| Crystal | Symmetry | Functional | Remark | Result | observed |
|---|---|---|---|---|---|
| Sc3MoN4 | P2/c, no. 13 | HSE06 hybrid DFT | - | calculated minimum vertical gap between the valence and conduction bands 1.45 eV; crystal density 5.49 g/cm3; formation energy ΔEcp relative to the most competing phases -11 meV per atom | - |
| Fe3Al2Si3 | P-1, no. 2 | HSE06 hybrid DFT | - | calculated minimum vertical gap between the valence and conduction bands 1.16 eV | band gap = 0.18 eV (polycrystal, Arrhenius plot of resistivity) |
| Y2CS | R-3m, no. 166 | HSE06 hybrid DFT | - | calculated minimum vertical gap between the valence and conduction bands 0.75 eV; calculated Eg (with SOC) 0.43 eV; crystal density 4.87 g/cm3; formation energy ΔEcp relative to the most competing phases -45 meV per atom | - |
| Ga4Al2O9 | P-3c1, no. 165 | HSE06 hybrid DFT | - | calculated minimum vertical gap between the valence and conduction bands 5.65 eV | - |
| ZrTi2O6 | C2/m, no. 12 | HSE06 hybrid DFT | - | calculated minimum vertical gap between the valence and conduction bands 4.83 eV | - |
| CaScH5 | C2/c, no. 15 | HSE06 hybrid DFT | - | calculated minimum vertical gap between the valence and conduction bands 3.13 eV | - |
| ordered Mg0.5Hg0.5O | R-3m, no. 166 | HSE06 hybrid DFT | - | calculated minimum vertical gap between the valence and conduction bands 3.65 eV | - |
| TlPt2Se3 | P-3m1, no. 164 | HSE06 hybrid DFT | - | calculated minimum vertical gap between the valence and conduction bands 0.88 eV; calculated Eg (with SOC) 0.50 eV | - |
| Ag2ZnP2O7 | P42/mnm | HSE06 hybrid DFT | - | calculated minimum vertical gap between the valence and conduction bands 4.04 eV | - |
| Ag8CrSb7S8 | P1, no. 1 | HSE06 hybrid DFT | - | calculated minimum vertical gap between the valence and conduction bands 0.18 eV | - |
| Li2V2Si5O13 | P-1, no. 2 | HSE06 hybrid DFT | - | calculated minimum vertical gap between the valence and conduction bands 3.53 eV | - |
| double perovskite Ca2CrTaO6 | - | HSE06 hybrid DFT | - | calculated minimum vertical gap between the valence and conduction bands 4.28 eV; crystal density 5.93 g/cm3; formation energy ΔEcp relative to the most competing phases -21 meV per atom | - |
| MgCdSi2As4 | I-4 | HSE06 hybrid DFT | - | calculated minimum vertical gap between the valence and conduction bands 1.91 eV; calculated Eg (with SOC) 1.83 eV; crystal density 4.32 g/cm3; formation energy ΔEcp relative to the most competing phases -2 meV per atom | - |
| SmHfF7 | P21, no. 4 | HSE06 hybrid DFT | 4f levels left out | calculated minimum vertical gap between the valence and conduction bands 9.31 eV | - |
| PrNbO4 | C2/c | HSE06 hybrid DFT | 4f levels left out | calculated minimum vertical gap between the valence and conduction bands 5.43 eV | - |
| Hg2BeTe3 | Cc, no. 9 | HSE06 hybrid DFT | - | calculated minimum vertical gap between the valence and conduction bands 1.17 eV | - |
| PrAsO3 | P21/m, no. 11 | HSE06 hybrid DFT | 4f levels left out | calculated minimum vertical gap between the valence and conduction bands 3.93 eV | - |
| Li2PbI4 | Cmmm, no. 65 | HSE06 hybrid DFT | - | calculated minimum vertical gap between the valence and conduction bands 3.63 eV | - |
| Mg2Ge3O8 | C2/m, no. 12 | HSE06 hybrid DFT | - | calculated minimum vertical gap between the valence and conduction bands 5.66 eV; crystal density 4.88 g/cm3; formation energy ΔEcp relative to the most competing phases 31 meV per atom | - |
| Li3TeSe3Cl | R3m, no. 160 | HSE06 hybrid DFT | - | calculated minimum vertical gap between the valence and conduction bands 2.75 eV; calculated Eg (with SOC) 2.54 eV | - |
| Ag2InGaTe2Se2 | C2 | HSE06 hybrid DFT | - | calculated minimum vertical gap between the valence and conduction bands 1.14 eV; calculated Eg (with SOC) 0.95 eV | - |
| népouite (nickel silicate hydroxide) | P31m, no. 157 | r2SCAN+U+rVV10 | - | calculated minimum vertical gap between the valence and conduction bands 3.31 eV | - |
| Mg2Zr5O12 | P1, no. 1 | HSE06 hybrid DFT | - | calculated minimum vertical gap between the valence and conduction bands 5.65 eV; calculated Eg (with SOC) 5.62 eV | - |
| lead cyanamide | Pnma, no. 62 | HSE06 hybrid DFT | - | calculated minimum vertical gap between the valence and conduction bands 2.88 eV | - |